DFT results

According to SCAN, hexagonal PtSi (P6$_{3}$/mmc, #194) (remark: doubtful: it includes the strain energy of another functional's geometry) has a heat of formation of -0.74 eV per atom. Experiment gives PtSi (Pnma) a formation enthalpy of -120 kJ/mol (298.15 K).

According to PBE+D3(BJ), ZrGeTe (P4/nmm) (-2.4% uniaxial strain along [001]) has an energy relative to the unstrained structure of 6.541 meV atom⁻¹ and an axial stress under uniaxial loading (tensile positive) of -4.291 GPa.

According to DFT (PBE), A15 Nb$_{3}$Ga has a density of states within about 0.2 eV of the Fermi energy of 1.554 states/eV per atom.

At the PET-OMat-S (machine-learned potential) level, tetragonal MnCd$_{3}$ (P4/mmm, #123) (remark: doubtful: it relaxed to a cell whose proportions differ from the given one's by over 8%) shows a stiffness matrix element C44 of 53.50 GPa, a largest normal-mode wavenumber at the simulation cell's Brillouin-zone center of 167.0 cm^-1 and an isotropic Poisson ratio (VRH) of 0.274.

At the DFT (PBEsol) level, tetragonal RhNiAl$_{2}$ (P4/mmm, #123) (biaxially strained by -3.6% in the (001) plane) shows a min. optical phonon freq. at Γ (imag. as negative) of 152.6 cm^-1.

According to LAK, trigonal In$_{2}$AlP$_{2}$As (P3m1, #156) (remark: doubtful: it includes the strain energy of another functional's geometry) has a heat of formation of -0.48 eV per atom.

At the PBE+D3 level, hexagonal Ge$_{3}$Si$_{3}$N$_{8}$ (P-6, #174) (biaxially strained by +0.8% in the (11-20) plane) shows a computed VBM–CBM gap of 2.90 eV.

At the HSE06@PBE level, monoclinic Ba$_{2}$PbSnO$_{6}$ (C2/m, #12) shows a computed VBM–CBM gap of 0.93 eV.

At the DFT (PBE) level, trigonal ZrMoCN (P-3m1, #164) (biaxially strained by +3% in the (0001) plane) shows a density of states within about 0.2 eV of the Fermi energy of 0.594 states/eV per atom, an energy relative to the unstrained structure of 19.56 meV atom⁻¹ and a ⟨σ$_{∥}$⟩ (tension positive) of 8.237 GPa.

At the vdW-DF-cx level, monoclinic MgZnO$_{2}$ (Pm, #6) (biaxially strained by -1% in the (010) plane) shows a hole effective mass (harmonic mean over directions) of 0.938 m0.

According to DFT-LDA, hexagonal MgCd$_{2}$S$_{3}$ (P6$_{3}$mc, #186) (at p = 1.5 GPa) has a computed VBM–CBM gap of 1.44 eV.

According to PBE+D3(BJ), demicheleite-(Br) (BiSBr) (Pnma, #62) (biaxially strained by -3% in the (100) plane) has a length of lattice vector a of 8.359 Å, a b-axis length of 3.933 Å, a cell length c of 9.436 Å, a theoretical density of 6.872 g/cm^3, a mean nearest-neighbor separation of 2.766 Å and a distance from bismuth to the closest atom in its first coordination shell of 2.640 Å. Experiment gives BiSBr (Pnma) a = 8.155, b = 4.064, c = 9.86 Å (powder X-ray diffraction, on the paper's own axes). Experiment gives unstrained BiSBr (Pnma) a density of 6.83 g/cm³ (298 K, X-ray).

At the SCAN level, 24R-SiC (remark: doubtful: it includes the strain energy of another functional's geometry) shows a heat of formation of -0.34 eV per atom. Experimentally, SiC (cubic, F-43m) has a formation enthalpy of -66.9 kJ/mol (298 K).

At the PBE+D3(BJ) level, trigonal Mo$_{2}$SSe$_{3}$ (P-3m1, #164) shows a heat of formation of -0.75 eV per atom.

According to vdW-DF2, rhombohedral TiV$_{2}$Si$_{2}$C$_{5}$ (R3m, #160) has a computed VBM–CBM gap of 0.00 eV.

According to PET-OMat-S (machine-learned potential), cubic ZrCoBi (F-43m, #216) has a heat of formation of -0.42 eV per atom.

At the DFT (PBE) level, monoclinic Pb$_{3}$N$_{2}$P$_{2}$ (Pm, #6) shows a mean distance between the Pb site and its first-shell neighbors of 2.485 Å.

According to PET-OMat-S (machine-learned potential), CoAgAl2 (P4/mmm) (-1.2% biaxial strain in the (001) plane) (remark: without LO-TO splitting) has an ω$_{max}$(Γ) of 323 cm^-1.

According to DFT (PBEsol), trigonal SnSiGe$_{2}$ (P3m1, #156) (biaxially strained by -1.5% in the (0001) plane) has an energy relative to the unstrained structure of 5.316 meV atom⁻¹ and a ⟨σ$_{∥}$⟩ (tension positive) of -2.006 GPa.

According to DFT (PBE), trigonal Pb$_{8}$C$_{7}$Ge (P3m1, #156) has a density of states within about 0.4 eV of the Fermi energy of 0.203 states/eV per atom.

At the DFT (PBEsol) level, cubic LaAlO$_{3}$ (Pm-3m, #221) (lattice fixed to that of LaTiO$_{3}$) shows a computed min. direct gap of 3.435 eV. As measured, unstrained LaAlO3 (R-3c) has a band gap of 5.6 eV (single crystal, optical measurement).

At the DFT (PBE) level, trigonal HfZr$_{2}$O$_{6}$ (P-3m1, #164) shows an average electron effective mass of 0.91 m0.

At the r2SCAN meta-GGA level, monoclinic Pt$_{3}$IrSi$_{4}$ (Cm, #8) (uniaxial strain ∥ [001]: -1.5%) shows a computed VBM–CBM gap of 0.00 eV.

At the DFT (PBEsol) level, a 2D form of BiSbSeTe$_{2}$ (+1.5% uniaxial strain along the shortest lattice vector) shows an electron affinity χ of 4.58 eV.

At the GW (G₀W₀@PBE) level, tetragonal Ba$_{2}$ZrTiO$_{6}$ (P4mm, #99) (remark: doubtful: differences from other cells or methods may come from unequal k-meshes, smearings or other settings) shows a computed min. direct gap of 3.929 eV.

At the PBE+D3(BJ) level, orthorhombic Sn$_{3}$ZnO$_{4}$ (Fmm2, #42) shows a heat of formation of -1.25 eV per atom.

According to PBE+D3(BJ), trigonal Al$_{3}$B$_{5}$N$_{8}$ (P3m1, #156) has a cell volume per atom of 10.1 Å3/atom.

According to DFT (PBEsol), trigonal NbReS$_{2}$Se$_{2}$ (P3m1, #156) has a density of states within about 0.2 eV of the Fermi energy of 0.780 states/eV per atom.

According to PBE+D3(BJ), monoclinic BiSb$_{3}$Se$_{4}$Te$_{2}$ (Pm, #6) (biaxially strained by +1.6% in the (001) plane) has a maximum distance from Bi to its first-shell neighbors of 3.187 Å and a relative change in the (001) interplanar spacing of -1.798 %.

At the r2SCAN+D3(BJ)-ATM level, a 2D form of SnSeS (+1.5% in-plane biaxial strain) shows a VBM depth below vacuum of 6.61 eV.

According to r2SCAN0, monoclinic Ge$_{5}$Si$_{11}$ (Pm, #6) has a computed min. direct gap of 1.738 eV.

At the DFT-LDA level, CuI (P4/nmm) (-1% uniaxial strain along [110]) (remark: without LO-TO splitting) shows an ω$_{max}$(Γ) of 182 cm^-1. In experiments on unstrained CuI (F-43m), the highest zone-centre phonon is 133 cm⁻¹ (single crystal, 80 K, Raman).